First-principles data

MACE-MPA-0 (machine-learned potential) gives AlCNi₃ in Pm3̄m a polycrystalline P-wave velocity of 6.412 km s⁻¹, a transverse wave speed cT in a polycrystalline solid of 3.171 km s⁻¹ and a Debye temperature derived from elastic moduli of 481.1 K.
PBE gives beta-mercury(II) sulfide in F4̄3m a polycrystalline P-wave velocity of 3.156 km s⁻¹, a transverse wave speed cT in a polycrystalline solid of 1.484 km s⁻¹ and a Debye temperature derived from elastic moduli of 165.7 K. Experiment gives HgS (cinnabar, P3121) a longitudinal speed of sound of 2.4 km/s and a transverse speed of sound of 1.27 km/s. Experiment gives HgS (phase not stated) a Debye temperature of 152 K (calorimetric, extrapolated to 0 K).
PBEsol predicts that iron monoaluminide (FeAl) in Pm3̄m has a polycrystalline P-wave velocity of 7.534 km s⁻¹, a transverse wave speed cT in a polycrystalline solid of 4.313 km s⁻¹ and a Debye temperature derived from elastic moduli of 632.0 K.
LDA gives wurtzite SiGe in P63mc a polycrystalline P-wave velocity of 6.335 km s⁻¹, a transverse wave speed cT in a polycrystalline solid of 3.744 km s⁻¹ and a Debye temperature derived from elastic moduli of 448.2 K.
CHGNet 0.3.0 (machine-learned potential) predicts that antiperovskite Sr3PbO in Pm-3m has a polycrystalline P-wave velocity of 3.581 km s⁻¹, a transverse wave speed cT in a polycrystalline solid of 1.695 km s⁻¹ and a Debye temperature derived from elastic moduli of 186.1 K.
MACE-MPA-0 (machine-learned potential) gives CuInIr₄O₈ in F4̄3m a polycrystalline P-wave velocity of 3.812 km s⁻¹, a transverse wave speed cT in a polycrystalline solid of 1.094 km s⁻¹ and a Debye temperature derived from elastic moduli of 160.5 K.
MACE-MPA-0 (machine-learned potential) predicts that Co₂FeGa in Fm3̄m has a polycrystalline P-wave velocity of 6.270 km s⁻¹, a transverse wave speed cT in a polycrystalline solid of 3.336 km s⁻¹ and a Debye temperature derived from elastic moduli of 487.5 K.
optB88-vdW predicts that Si₇Ge₄Sn₃ in Cm has a polycrystalline P-wave velocity of 5.495 km s⁻¹, a transverse wave speed cT in a polycrystalline solid of 3.371 km s⁻¹ and a Debye temperature derived from elastic moduli of 381.1 K.
PET-OMat-S (machine-learned potential) gives Ta₆GaPb in Pm3̄ a polycrystalline P-wave velocity of 3.805 km s⁻¹, a transverse wave speed cT in a polycrystalline solid of 1.549 km s⁻¹ and a Debye temperature derived from elastic moduli of 197.4 K.
PBE predicts that rock-salt lanthanum mononitride has a polycrystalline P-wave velocity of 5.594 km s⁻¹, a transverse wave speed cT in a polycrystalline solid of 3.149 km s⁻¹ and a Debye temperature derived from elastic moduli of 393.1 K. In experiments on LaN (Fm-3m), the Debye temperature is 300 K (B1, calorimetric, computed per mole of metal atoms only, low-temperature specific heat).
PET-OMAD-S (machine-learned potential) predicts that CsCl-type CuY has a polycrystalline P-wave velocity of 4.312 km s⁻¹, a transverse wave speed cT in a polycrystalline solid of 2.311 km s⁻¹ and a Debye temperature derived from elastic moduli of 282.7 K. Experimentally, CuY (Pnma) has a Debye temperature of 260 K (calorimetric, calorimetry 2-80 K).
EAM (force field) predicts that B2 TiCo in Pm3̄m has a polycrystalline P-wave velocity of 5.198 km s⁻¹, a transverse wave speed cT in a polycrystalline solid of 2.189 km s⁻¹ and a Debye temperature derived from elastic moduli of 304.5 K. In experiments on it, the Debye temperature is 400 K (from elastic constants, quoted from Siethoff).
MACE-MPA-0 (machine-learned potential) gives ZrCoP in F4̄3m a polycrystalline P-wave velocity of 6.468 km s⁻¹, a transverse wave speed cT in a polycrystalline solid of 3.055 km s⁻¹ and a Debye temperature derived from elastic moduli of 411.8 K.
MACE-MPA-0 (machine-learned potential) predicts that Al₃Ag in Pm3̄m (constrained to the Pt₃Ag lattice) has a polycrystalline P-wave velocity of 5.140 km s⁻¹, a transverse wave speed cT in a polycrystalline solid of 1.841 km s⁻¹ and a Debye temperature derived from elastic moduli of 247.6 K.
rigid-ion Morse (force field) gives ordered Mg₀.₅Zn₀.₅Sc₂O₄ in F4̄3m a polycrystalline P-wave velocity of 8.109 km s⁻¹, a transverse wave speed cT in a polycrystalline solid of 4.291 km s⁻¹ and a Debye temperature derived from elastic moduli of 625.0 K.
CHGNet 0.3.0 (machine-learned potential) gives B2 nickel monoaluminide in Pm3̄m (constrained to the IrAl lattice) a polycrystalline P-wave velocity of 4.910 km s⁻¹, a transverse wave speed cT in a polycrystalline solid of 2.335 km s⁻¹ and a Debye temperature derived from elastic moduli of 326.6 K.
PET-OMat-S (machine-learned potential) gives HgGaAl₄Se₈ in F4̄3m a polycrystalline P-wave velocity of 4.093 km s⁻¹, a transverse wave speed cT in a polycrystalline solid of 2.057 km s⁻¹ and a Debye temperature derived from elastic moduli of 239.7 K.
CHGNet 0.3.0 (machine-learned potential) predicts that iridium (Ir) has a polycrystalline P-wave velocity of 4.542 km s⁻¹, a transverse wave speed cT in a polycrystalline solid of 1.866 km s⁻¹ and a Debye temperature derived from elastic moduli of 257.5 K. In experiments on it, the longitudinal speed of sound is 5.38 km/s (298 K), the transverse speed of sound is 3.14 km/s (cubic, 0 K) and the Debye temperature is 420 K (low-temperature value).
PET-OMAD-S (machine-learned potential) predicts that PtAu₃ in Pm3̄m (constrained to the Ru₃Pt lattice) has a polycrystalline P-wave velocity of 5.058 km s⁻¹, a transverse wave speed cT in a polycrystalline solid of 1.970 km s⁻¹ and a Debye temperature derived from elastic moduli of 277.9 K.
PET-OMAD-S (machine-learned potential) gives copper (Cu) a polycrystalline P-wave velocity of 4.869 km s⁻¹, a transverse wave speed cT in a polycrystalline solid of 2.354 km s⁻¹ and a Debye temperature derived from elastic moduli of 350.8 K. In the lab, it shows a longitudinal speed of sound of 5.01 km/s (298 K), a transverse speed of sound of 2.26 km/s (polycrystal, 293 K) and a Debye temperature of 343 K (low-temperature value).
MACE-MPA-0 (machine-learned potential) gives ZnCo3C in Pm-3m a polycrystalline P-wave velocity of 6.325 km s⁻¹, a transverse wave speed cT in a polycrystalline solid of 3.363 km s⁻¹ and a Debye temperature derived from elastic moduli of 512.3 K.
PBEsol gives ordered HgSe₀.₂₅S₀.₇₅ in P4̄3m (remark: doubtful) a polycrystalline P-wave velocity of 3.144 km s⁻¹, a transverse wave speed cT in a polycrystalline solid of 1.331 km s⁻¹ and a Debye temperature derived from elastic moduli of 150.7 K.
PBEsol predicts that kappa-carbide AlCo₃C has a polycrystalline P-wave velocity of 7.698 km s⁻¹, a transverse wave speed cT in a polycrystalline solid of 4.205 km s⁻¹ and a Debye temperature derived from elastic moduli of 648.8 K.
PET-OMAD-S (machine-learned potential) predicts that ordered In₀.₄Ga₀.₄Al₀.₂N in C222 has a polycrystalline P-wave velocity of 6.542 km s⁻¹, a transverse wave speed cT in a polycrystalline solid of 3.501 km s⁻¹ and a Debye temperature derived from elastic moduli of 498.6 K.
r2SCAN predicts that cubic TiS2 in Fd-3m has a polycrystalline P-wave velocity of 5.606 km s⁻¹, a transverse wave speed cT in a polycrystalline solid of 3.286 km s⁻¹ and a Debye temperature derived from elastic moduli of 401.8 K. When TiS2 (P-3m1) is measured, the Debye temperature is 234 K (powder, calorimetric, from T^3 term, counting one atom per formula unit, low-temperature heat capacity).
PBEsol gives pyrite-type tin(IV) oxide in Pa3̄ a polycrystalline P-wave velocity of 6.865 km s⁻¹, a transverse wave speed cT in a polycrystalline solid of 3.756 km s⁻¹ and a Debye temperature derived from elastic moduli of 557.8 K. In the lab, SnO2 (P42/mnm) shows a longitudinal speed of sound of 7.046 km/s (single crystal, Voigt-Reuss-Hill average of ultrasonic elastic constants). In the lab, SnO2 (rutile, P42/mnm) shows a transverse speed of sound of 3.75 km/s (polycrystal) and a Debye temperature of 554.8 K (298 K, from elastic constants, Hill average of measured single-crystal constants).
PET-MAD-S 1.6 (machine-learned potential) predicts that LiPbH₃ in Pm3̄m has a polycrystalline P-wave velocity of 3.635 km s⁻¹, a transverse wave speed cT in a polycrystalline solid of 2.159 km s⁻¹ and a Debye temperature derived from elastic moduli of 324.4 K.
PET-OMat-S (machine-learned potential) gives L12 MnZn₃ in Pm3̄m (remark: not the ground state) a polycrystalline P-wave velocity of 5.730 km s⁻¹, a transverse wave speed cT in a polycrystalline solid of 2.993 km s⁻¹ and a Debye temperature derived from elastic moduli of 424.7 K.
MACE-MPA-0 (machine-learned potential) predicts that B2 ruthenium monoaluminide in Pm3̄m has a polycrystalline P-wave velocity of 6.707 km s⁻¹, a transverse wave speed cT in a polycrystalline solid of 3.932 km s⁻¹ and a Debye temperature derived from elastic moduli of 543.3 K.
PBE gives gallium monophosphide (GaP) in P6̄m2 a polycrystalline P-wave velocity of 4.757 km s⁻¹, a transverse wave speed cT in a polycrystalline solid of 2.401 km s⁻¹ and a Debye temperature derived from elastic moduli of 305.1 K. Experiment gives GaP (F-43m) a longitudinal speed of sound of 6.32 km/s (298 K) and a transverse speed of sound of 3.75 km/s. Experiment gives GaP (zincblende, F-43m) a Debye temperature of 456 K.
PBEsol predicts that ordered Ge₀.₁₂₅Si₀.₈₇₅C in Pm has a polycrystalline P-wave velocity of 11.28 km s⁻¹, a transverse wave speed cT in a polycrystalline solid of 7.082 km s⁻¹ and a Debye temperature derived from elastic moduli of 1060 K.
MACE-MPA-0 (machine-learned potential) gives red copper oxide (Cu₂O) in Pn3̄m a polycrystalline P-wave velocity of 4.590 km s⁻¹, a transverse wave speed cT in a polycrystalline solid of 1.197 km s⁻¹ and a Debye temperature derived from elastic moduli of 172.2 K. As measured, it has a longitudinal speed of sound of 4.5 km/s (single crystal) and a Debye temperature of 185 K (cuprite, low-temperature limit).